orthorhombic Fe1 Si2 Tb1 (Cmcm, No. 63) by PBE => energy of formation -0.68 eV per atom
cubic Co2 H6 Li1 Nb1 (Fm-3m, No. 225) by r²SCAN => volume 6.8 Å³ per atom
rock-salt manganese mononitride (Fm-3m, No. 225), double counting: following, kelvin: 600 by PBEsol+DMFT at 600 K => magnetic ions' share of the states at the poorer edge of the gap by DMFT, taken as 0 if there is no gap or a wide band sets it 0.0 %
monoclinic cobalt(II) fluoride (C2/m, No. 12) by r²SCAN+U => volume 11.0 Å³ per atom [experimental value: CoF2 (P42/mnm): volume 11.68 Å³/atom (293 K, diffraction)]
rhombohedral Cr1 Cs1 S2 (R-3m, No. 166) by PBE => net moment 0.00 μB per atom
orthorhombic Al1 Cl4 In1 (Pnna, No. 52) by r²SCAN+rVV10 => volume 28.4 Å³ per atom [experimental value: Al1 Cl4 In1 (Pnma): volume 29.78 Å³/atom (298 K, diffraction)]
orthorhombic B1 C1 V3 (Cmcm, No. 63) by r²SCAN => bulk modulus 270 GPa
SrCu2GeSe4 (Ama2) by r²SCAN => density 4.81 g/cm³, cohesive energy 3.64 eV/atom [experimental value: density 5.279 g/cm³ (orthorhombic, single crystal, from X-ray cell)]
orthorhombic chromium antimony trisulfide (Pnma, No. 62), double counting: following, kelvin: 600 by PBEsol+DMFT at 600 K => magnetic ions' share of the states at the poorer edge of that gap 49 %
hexagonal B1 Os3 Si1 Ta1 (P-62m, No. 189) by r²SCAN => volume 12.7 Å³ per atom
Mn2GeSiTe6 (R3) by r²SCAN => net moment 0.80 μB per atom
tetragonal Ba1 Mg1 Pb1 (P4/nmm, No. 129) by r²SCAN => shear modulus 21 GPa, Young's modulus 51 GPa
orthorhombic Mn1 Ni1 P1 (Pnma, No. 62) by PBE => energy of formation -0.55 eV per atom
rhombohedral Ba1 F6 Hg1 Tl2 (R-3, No. 148) by r²SCANh => volume 20.6 Å³ per atom
triclinic LiOH·H2O (P1, No. 1) by r²SCAN+rVV10 => net moment 0.00 μB per atom
KBa3GeCl3 (Pm-3m) by HSEsol => net moment 0.00 μB per atom
Na2MnVBr6 (R3) by r²SCAN => energy of formation -1.43 eV per atom
tetragonal Be1 I4 Mg1 (I-42m, No. 121) by HSE06 => calculated least direct gap 4.39 eV
triclinic As2 Fe2 O7 (P1, No. 1) by r²SCAN+U => volume 12.3 Å³ per atom
tetragonal strontium fluoroberyllate (I4_1/a, No. 88) by HSE06 => calculated band gap 10.04 eV
kesterite-type Cu2ZnSiTe4 by r²SCAN => density 5.71 g/cm³, cohesive energy 3.11 eV/atom [experimental value: Cu2ZnSiTe4 (stannite, I-42m): density 5.77 g/cm³ (300 K, X-ray)]
orthorhombic C1 Ge1 Ta3 (Cmcm, No. 63) by r²SCAN => volume 14.5 Å³ per atom
trigonal Mg2 N2 Sr1 (P-3m1, No. 164) by r²SCAN+rVV10 => bulk modulus 104 GPa
triclinic Ge7 In11 P25 Zn7 (P1, No. 1) by r²SCAN => net moment 0.00 μB per atom